Simulation summary

HgZn2SSe2 in I-4m2
functional: optB88-vdW
orientationally averaged effective hole mass (harmonic average): 0.146 m₀

MgO in Fm-3m
functional: PBEsol
orientationally averaged effective hole mass (harmonic average): 0.843 m₀
isotropic shear modulus μ (Hill approximation): 125.0 GPa
Young's modulus (Voigt–Reuss–Hill average): 296.5 GPa
elastic modulus C11: 292.0 GPa
elastic modulus C12: 90.36 GPa
observed: shear modulus 130.2 GPa (experimental value quoted from Sinogeikin and Bass), Young's modulus 294.7 GPa (ceramic, 298 K, sample density 3.506 g/cm3), C11 286 GPa (single crystal, 298 K, adiabatic), C12 95.1 GPa (periclase, single crystal, 298 K)

wurtzite ZnS in P63mc, +2% biaxial strain in the (0001) plane
functional: PBEsol
orientationally averaged effective hole mass (harmonic average): 0.369 m₀
ΔE vs. the undeformed cell: 6.601 meV/atom
mean in-plane stress σ∥ (positive = tensile): 2.978 GPa
observed: unstrained ZnS (P63mc): hole mass 1.4 m_e (along c, top)

cubic perovskite CsHgF3 in Pm-3m, at 2.5 GPa
functional: r²SCAN
remark: doubtful
orientationally averaged effective hole mass (harmonic average): 0.841 m₀